With WC, we obtain for a neutral missing Zn atom in a sheet of ZnGeCl6 (32 atoms/cell) a total magnetic moment per cell of 2 μB and a max. atomic spin moment m_s of 0.248 μB. With r2SCAN, we obtain for W2S3O3 (Fmmm) a formation energy from the elements of -1.09 eV/atom. Calculations on a (11-20)-oriented MnZnSe2 surface (P3m1, No. 156) (4.0-Å-thick slab) with LDA yield an IP of 5.27 eV. With MACE-MPA-0 (machine-learned potential), we obtain for a (010)-oriented HfNbN2 surface (C2/m, No. 12) (4.6-Å-thick slab) a specific surface energy of 2.17 J/m^2. Calculations on a (10-10)-oriented film of SnCu (~11 Å thick, outermost Sn replaced by Pt) with LDA yield a mean density of states in a window of roughly ±0.2 eV centred on E_F of 0.357 states/eV per atom. With PBE, we obtain for the (100) surface of HfSnO4 (Cmmm) (10.1 Å film) a conduction band minimum below the vacuum level of 6.12 eV. In experiments on GaAs (F-43m), the volume is 22.59 Å³/atom (diffraction). Calculations on zinc-blende gallium arsenide with PBE yield a volume per atom of 23.7 Å³ per atom. Calculations on a (110)-oriented GeSiO4 surface (C2221, No. 20) (10.2-Å-thick slab) with PBE yield an average distance from each atom to its closest neighbor of 1.668 Å, a vertical distance between the film's topmost and bottommost nuclei of 6.896 Å and a shortest nearest-neighbor distance of 1.631 Å. With PBE, we obtain for a (11-20)-oriented GaAlN2 surface (P3m1, No. 156) (6.3-Å-thick slab) an IP of 5.83 eV. Calculations on the (001) face of palladium (Pd) (Fm-3m, No. 225) (5.9-Å-thick slab) with r2SCAN yield an average distance from each atom to its closest neighbor of 2.751 Å, a vertical distance between the film's topmost and bottommost nuclei of 3.861 Å and a shortest nearest-neighbor distance of 2.751 Å. With r2SCAN+D4, we obtain for a free-standing 2D crystal of matlockite-type calcium hydride bromide (2-layer) a conduction band minimum below the vacuum level of 2.49 eV. Measurements on InN (wurtzite, P63mc) find a bulk modulus of 125 GPa (X-ray diffraction). Calculations on indium nitride (InN) (F-43m, No. 216) with AM05 yield a K_0 of 133 GPa. With r2SCAN, we obtain for a (001)-oriented film of copper (Cu) (~7 Å thick) a mean density of states in a window of roughly ±0.2 eV centred on E_F of 0.306 states/eV per atom. Calculations on the (110) surface of NbNiSi (F-43m) (8.0 Å film) with PBE yield a specific surface energy of 1.78 J/m^2. With revTPSS, we obtain for a neutral Se-on-Bi antisite defect (site 1 of 4) in Bi4Se3Te3 (Cm, No. 8) (30 atoms/cell) (remark: doubtful) a total magnetic moment per cell of 0.333 μB and a max. atomic spin moment m_s of 0.078 μB. With PBE, we obtain for the (10-10) surface of PdAuSn2 (P-3m1) (3.7 Å film) a calculated E_gap of 0.00 eV. Calculations on Re2WMoTe8 (Pm, No. 6) with PBE+D3(BJ) yield a formation energy from the elements of -0.07 eV/atom. Calculations on a free-standing 2D crystal of Sc2SeTe2 with WC yield a calculated widest band gap in the vicinity of the Fermi level of 0.380 eV and a calculated ε(lowest unoccupied) − ε(highest occupied) of 0.380 eV. Calculations on the (110) surface of TiRuNiGa (P4mm) (6.5 Å film) with PET-MAD-S 1.6 (machine-learned potential) yield a specific surface energy of 1.85 J/m^2. Calculations on NbTi3Si4 (Pmmm, No. 47) with PBE yield a mean density of states in a window of roughly ±0.4 eV centred on E_F of 0.618 states/eV per atom. With HSE06, we obtain for a (11-20)-oriented Al4AsSb3 surface (R3m, No. 160) (6.4-Å-thick slab) an IP of 5.47 eV. Calculations on zirconium titanate (ZrTiO4) (I41/a, No. 88) with CHGNet 0.3.0+D3(BJ) (machine-learned potential) yield a volume per atom of 10.9 Å³ per atom. Calculations on a Ti atom occupying an Y lattice site in YScN2 (C2/m, No. 12) (12.5% Ti-doped) with PBE yield a unit-cell edge length a of 10.96 Å, a unit-cell edge length b of 3.305 Å, a c of 5.745 Å, an avg. dopant–NN distance (6 neighbors) of 2.239 Å and a lattice volume change on a per-atom basis of -2.709 %. With PBEsol, we obtain for a (111)-oriented cubic magnesium germanide surface (7.3-Å-thick slab) a specific surface energy of 0.65 J/m^2. With optB86b-vdW, we obtain for WMoTe4 (Pmn21, No. 31) a mean density of states in a window of roughly ±0.4 eV centred on E_F of 0.332 states/eV per atom. Experimentally, BiBr3 (P21/c) has a density of 5.6 g/cm³. With r2SCAN+D3(BJ), we obtain for bismuth bromide (BiBr3) (C2/m, No. 12) a unit-cell edge length a of 7.161 Å, a unit-cell edge length b of 12.39 Å, a c of 6.854 Å, a crystal density of 5.219 g/cm^3, an average distance from each atom to its closest neighbor of 2.875 Å and a lattice parameter β (conventional cell) of 110.2 degrees. Calculations on a (10-10)-oriented NbSiC2 surface (P63mc, No. 186) (5.5-Å-thick slab) with PBEsol yield an average distance from each atom to its closest neighbor of 1.911 Å, a vertical distance between the film's topmost and bottommost nuclei of 4.014 Å and a shortest nearest-neighbor distance of 1.833 Å. With LDA, we obtain for Ga substituting for Al (site 4 of 5) in In3Al5P8 (Cm) (1 in 10) (remark: doubtful: it includes the strain energy of another functional's geometry) a substitutional energy of 0.47 eV. Calculations on Al4MgZnO8 (F-43m) with PBE+D3 yield a volume per atom of 9.7 Å³ per atom. Calculations on a free-standing 2D crystal of WMoO6 (Pm, No. 6) (2-layer) with rVV10 yield an average distance from each atom to its closest neighbor of 1.791 Å, a vertical distance between the top and bottom atoms of 13.57 Å and an average interlayer spacing of 7.153 Å. With GFN1-xTB (tight binding), we obtain for GaAl2As2P (Cm, No. 8) a G_H of 32.53 GPa, a VRH-averaged elastic modulus E of 83.69 GPa, a highest Γ-point phonon frequency of the simulation cell of 394.3 1/cm and a formation energy referenced to the Imm2 phases of GaAl2P3 and GaAl2As3 of -22.82 meV per atom. With HSE06@PBE, we obtain for Mg6TeSeO12 (R-3, No. 148) a calculated E_gap of 4.49 eV.